Computed values

formula & space group & case & method & remark & result & experiment \\
\hline
LuBi2O4Cl & P4/mmm & Se substituting for Cl, 1 in 4 & PBE+D3 & doubtful: the moment doesn't fit the electron count, so bands are partly filled on this k-mesh & calculated maximum gap around the Fermi energy 0.905 eV; calculated energy gap between occupied and unoccupied states 0.000 eV & - \\
kalsilite (KAlSiO4) & P63 & Fe substituting for Si, 1 in 6 & PBE0 & - & calculated maximum gap around the Fermi energy 2.605 eV; calculated energy gap between occupied and unoccupied states 2.101 eV; total spin moment per cell 4 Bohr magnetons; max. atomic spin moment m$_{s}$ 3.451 Bohr magnetons & - \\
Al4PAs3 & Amm2 & neutral Al vacancy (next to 2 As and 2 P), 32-atom cell & PBE+D3(BJ) & - & calculated maximum gap around the Fermi energy 1.138 eV; calculated energy gap between occupied and unoccupied states 0.000 eV & - \\
W$_{5}$S$_{4}$Se$_{2}$Te$_{4}$ & Cm, monoclinic & - & r2SCAN+rVV10 & - & calculated maximum gap around the Fermi energy 1.000 eV; calculated energy gap between occupied and unoccupied states 1.000 eV & - \\
Sn$_{4}$S$_{7}$Se & P1, triclinic & Te$_{S}$ defect (site 4 of 7), substituted fraction x = 1/14 & PBEsol+D3(BJ) & - & calculated maximum gap around the Fermi energy 0.689 eV; calculated energy gap between occupied and unoccupied states 0.689 eV & - \\
ZnZrI6 & R3 & neutral I interstitial, 32-atom cell & PBE+D3(BJ) & - & calculated maximum gap around the Fermi energy 0.433 eV; calculated energy gap between occupied and unoccupied states 0.311 eV & - \\
Na2Mn3O7 & P-1 & H substituting for O (site 5 of 7), 1 in 14 & LDA+U & doubtful & calculated maximum gap around the Fermi energy 0.687 eV & - \\
scheelite LaNbO$_{4}$ & - & Sn$_{Nb}$ defect, substituted fraction x = 1/4 & DFT (PBE) & - & calculated maximum gap around the Fermi energy 3.907 eV; calculated energy gap between occupied and unoccupied states 0.000 eV & undoped LaNbO4 (monoclinic fergusonite, C2/c): band gap 4.35 eV (powder, UV-vis diffuse reflectance) \\
LiScO2 & I41/amd & neutral Sc vacancy, 32-atom cell & revPBE & doubtful: the moment doesn't fit the electron count, so bands are partly filled on this k-mesh & calculated maximum gap around the Fermi energy 3.743 eV; calculated energy gap between occupied and unoccupied states 0.000 eV & - \\
Ga$_{2}$Al$_{3}$P$_{3}$As$_{2}$ & Imm2, orthorhombic & Ga$_{Al}$[0] defect (site 2 of 2), periodic cell with 30 atoms & HSE06@PBE & - & calculated maximum gap around the Fermi energy 2.185 eV; calculated energy gap between occupied and unoccupied states 2.185 eV & - \\
Zn$_{6}$STe$_{5}$ & Cm, monoclinic & - & HSE06@PBE & - & calculated maximum gap around the Fermi energy 1.598 eV; calculated energy gap between occupied and unoccupied states 1.598 eV & - \\
Ge$_{3}$Sn$_{3}$N$_{8}$ & P$\bar{6}$, hexagonal & - & DFT (PBE) & - & calculated maximum gap around the Fermi energy 0.549 eV; calculated energy gap between occupied and unoccupied states 0.549 eV & - \\
wurtzite AlAs & P6$_{3}$mc, hexagonal & - & DFT (PBE) & - & calculated maximum gap around the Fermi energy 1.721 eV; calculated energy gap between occupied and unoccupied states 1.721 eV & AlAs (F-43m): band gap 2.16 eV (298 K) \\
YScInN3 & I4mm & - & AM05 & - & calculated maximum gap around the Fermi energy 0.585 eV; calculated energy gap between occupied and unoccupied states 0.585 eV & - \\
rhombohedral BiFeO$_{3}$ & R3c, rhombohedral & Ti$_{Fe}$ defect, substituted fraction x = 1/6 & DFT (PBEsol) & doubtful: the moment doesn't fit the electron count, so bands are partly filled on this k-mesh & calculated maximum gap around the Fermi energy 0.869 eV; calculated energy gap between occupied and unoccupied states 0.000 eV & - \\
InGaZnO$_{4}$ & R3m, rhombohedral & Mg$_{Zn}$ defect, substituted fraction x = 1/4 & HSE06@PBE & - & calculated maximum gap around the Fermi energy 3.061 eV; calculated energy gap between occupied and unoccupied states 3.061 eV & undoped InGaZnO4 (R-3m): band gap 3.5 eV (single crystal) \\
Bi1 Ir2 Nb1 S8 & - & neutral V_S defect (site 5 of 8) in a sheet, 36-atom cell & PBE0 & - & calculated maximum gap around the Fermi energy 1.158 eV; calculated energy gap between occupied and unoccupied states 1.158 eV & - \\
K$_{4}$HgP$_{2}$ & R$\bar{3}$m, rhombohedral & at a (0001) biaxial strain of +0.8% & HSE06 hybrid DFT & - & calculated maximum gap around the Fermi energy 1.620 eV; calculated energy gap between occupied and unoccupied states 1.620 eV & - \\
La$_{4}$MgOS$_{6}$ & P6$_{3}$mc, hexagonal & V$_{S}$[0] defect (5-fold site), periodic cell with 24 atoms & HSE06 hybrid DFT & - & calculated maximum gap around the Fermi energy 1.740 eV; calculated energy gap between occupied and unoccupied states 1.390 eV & - \\
Hf2GeSiO8 & I-4 & neutral Si-on-Hf antisite (site 2 of 2), 24-atom cell & HSE06@PBE & - & calculated maximum gap around the Fermi energy 4.484 eV; calculated energy gap between occupied and unoccupied states 4.484 eV & - \\
Ge$_{3}$N$_{4}$ & I$\bar{4}$3d, cubic & V$_{N}$[0] defect, periodic cell with 28 atoms & PBE+D3 & - & calculated maximum gap around the Fermi energy 0.982 eV; calculated energy gap between occupied and unoccupied states 0.000 eV & - \\
MoSeTe & P$\bar{6}$m2, hexagonal & - & HSE06@PBE & - & calculated maximum gap around the Fermi energy 0.952 eV; calculated energy gap between occupied and unoccupied states 0.952 eV & - \\
15R-ZnS & - & - & DFT (PBEsol) & - & calculated maximum gap around the Fermi energy 2.114 eV; calculated energy gap between occupied and unoccupied states 2.114 eV & ZnS (sphalerite, F-43m): band gap 3.54 eV (298 K) \\
Li$_{2}$ScInO$_{4}$ & I$\bar{4}$m2, tetragonal & Mn$_{Li}$ defect (site 1 of 2), substituted fraction x = 1/8 & DFT (PBEsol) & doubtful: the moment doesn't fit the electron count, so bands are partly filled on this k-mesh & calculated maximum gap around the Fermi energy 0.772 eV; calculated energy gap between occupied and unoccupied states 0.000 eV & - \\